DFT results

At the PET-OMAD-S (machine-learned potential) level, a neutral Ge vacancy (site 9 of 11) in SnGe15 (Amm2, no. 38) (in the tin-rich limit, using a cell of 32 atoms) shows a ΔEf of 2.16 eV.
At the mBEEF level, a neutral Sb-on-In antisite defect (site 5 of 5) in Ga2In5As3Sb4 (Cm, no. 8) (42-atom simulation cell) shows a calculated E_gap (HOMO-LUMO) of 0.000 eV.
According to DFT (r2SCAN), the (010) surface of Sr2CaGa2Ge2 (Immm) (4.6 Å film) has a mean NN distance of 2.726 angstrom, a film thickness t from the outermost nuclear positions of 3.145 angstrom and a min. internuclear distance of 2.475 angstrom.
At the PET-OMat-S (machine-learned potential) level, Bi substituting for Ge (site 1 of 5) in Sn3Si3CGe5 (Cm) (1 in 15) shows an energy of substitution of 1.15 eV.
According to HSE06+D3(BJ), GaAlS2I2 (Pc, no. 7) has a ΔEf of -1.05 eV per atom.
At the DFT (PBEsol) level, a Cu-for-Ni substitution in CaNiN (calcium nickel nitride) (P4_2/mmc, no. 131) (substituted fraction x = 1/8) shows an energy of substitution of 0.64 eV.
According to DFT (r2SCAN), Ge4Si (C2/m, no. 12) has a calculated smallest valence-to-conduction band gap at the same k-point of 1.012 eV. When Si0.2Ge0.8 (hexagonal (lonsdaleite, 2H) random alloy, P63/mmc) is measured, the band gap is 0.57 eV (nanostructure, 4 K, photoluminescence).
At the BEEF-vdW level, the (11-20) surface plane of ScYLa2 (R3m, no. 160) (slab thickness = 3.5 Å) shows a calculated band gap of 0.00 eV.
At the HSEsol level, the (110) surface plane of Rh2HfLa (P4/mmm, no. 123) (slab thickness = 9.2 Å) (remark: doubtful: it includes the strain energy of another functional's geometry) shows a surface energy γ of 1.23 J/m2.
According to MS0, a Mg-for-Cu substitution in stannite SnHgCu2Se4 (I-42m, no. 121) (substituted fraction x = 1/8) (remark: doubtful: it includes the strain energy of another functional's geometry) has an energy of substitution of -1.70 eV.
According to PET-OMat-S (machine-learned potential), CsBeCl3 (C2/m) has a lowest zone-center optical phonon frequency (negative if imaginary) of 33.27 cm^-1.
According to HISS, the (010) surface of Mg2GeO4 (Pbam) (4.5 Å film) has a calculated smallest valence-to-conduction band gap at the same k-point of 5.479 eV. Measurements on Mg2GeO4 (spinel, Fd-3m) find an optical gap of 5.1 eV (film, spectroscopic ellipsometry).
At the hybrid DFT (HSE06) level, Na4KCs3Se2Te2 (I4mm, no. 107) shows a calculated band gap of 2.93 eV.
At the BEEF-vdW level, the (100) surface plane of CoIr3 (Imm2, no. 44) (slab thickness = 6.7 Å) shows an average DOS within approximately ±0.2 eV of the Fermi level of 1.593 states/eV per atom, a spin polarization P close to the Fermi level of -10.54 % and a max. atomic spin moment ms of 1.765 Bohr magnetons.
According to SOGGA11, Sn4Cu2Ag7Ni3 (Pm, no. 6) has an average DOS within approximately ±0.4 eV of the Fermi level of 0.440 states/eV per atom.
At the r2SCAN+rVV10+SOC level, a Cd-for-Zn substitution in GaZn2LiS4 (I-42m, no. 121) (substituted fraction x = 1/8) shows an energy of substitution of 0.47 eV.
According to hybrid DFT (HSE06), the (010) surface plane of Cu2SiSe3 (Cc, no. 9) (slab thickness = 5.8 Å) has an ionization energy of 5.89 eV.
According to DFT (PBEsol), the (10-10) surface plane of IrRu5 (P-62m, no. 189) (slab thickness = 8.1 Å) has a workfunction of 4.50 eV.
According to DFT (PBEsol), Ga substituting for B (site 1 of 3) in Nb2B3 (C2/c) (1 in 30) has an energy of substitution of 3.35 eV.
According to BLYP, a neutral Cs vacancy in AgCsF3 (Cmmm, no. 65) (30-atom host supercell, chemical potentials taken from the elemental phases) has a ΔEf of 5.73 eV.
According to DFT (PBEsol), P substituting for Se in In3Se (R-3m) (1 in 7) has an average DOS within approximately ±0.4 eV of the Fermi level of 0.392 states/eV per atom.
According to HSE12, the (110) surface of RhInBi (F-43m) (20.5 Å film) has a workfunction of 4.40 eV.
According to DFT (LDA), a neutral Fe-on-Rh antisite defect (site 4 of 5) in Rh14FeMo (P4/mmm, no. 123) (32-atom simulation cell) has an average DOS within approximately ±0.4 eV of the Fermi level of 1.266 states/eV per atom, a spin polarization P close to the Fermi level of 2.11 % and a max. atomic spin moment ms of 2.775 Bohr magnetons.
According to DFT (PBEsol), In substituting for Ag in Mg3La4Ag (P4/mmm) (1 in 4) has an average DOS within approximately ±0.4 eV of the Fermi level of 1.034 states/eV per atom.
According to DFT (PBEsol), the (11-20) surface plane of KLaS2 (potassium lanthanum sulfide) (R-3m, no. 166) (slab thickness = 12.7 Å) has a surface energy γ of 0.71 J/m2.
According to r2SCAN+SOC, the (010) surface of Ta5Mo3 (C2/m) (8.0 Å film) (remark: doubtful: it includes the strain energy of another functional's geometry) has a surface energy γ of 3.30 J/m2.
At the PET-OMat-S (machine-learned potential) level, IrFeRuSi (F-43m, no. 216) shows a lowest zone-center optical phonon frequency (negative if imaginary) of 173.1 cm^-1.
According to hybrid DFT (HSE06), Sn3Cl8 (P2_1/c, no. 14) has a mh* (harmonic average over directions) of 1.158 m0.
According to hybrid DFT (HSE06), RuRh4Pt4 (I4/mmm) has an average DOS within approximately ±0.2 eV of the Fermi level of 0.958 states/eV per atom.
According to hybrid DFT (HSE06), an Au-for-Mo substitution in MoB (molybdenum monoboride) (C2/c, no. 15) (substituted fraction x = 1/14) has an energy of substitution of 3.92 eV.
At the DFT (LDA) level, Al11RuY (P-1, no. 2) shows an average DOS within approximately ±0.4 eV of the Fermi level of 0.415 states/eV per atom.
At the PET-OMat-S (machine-learned potential) level, a neutral Mg-on-Al antisite defect in Al2Ga2Mg (I4/mmm, no. 139) (45-atom host supercell, chemical potentials taken from the elemental phases) shows a ΔEf of -0.14 eV.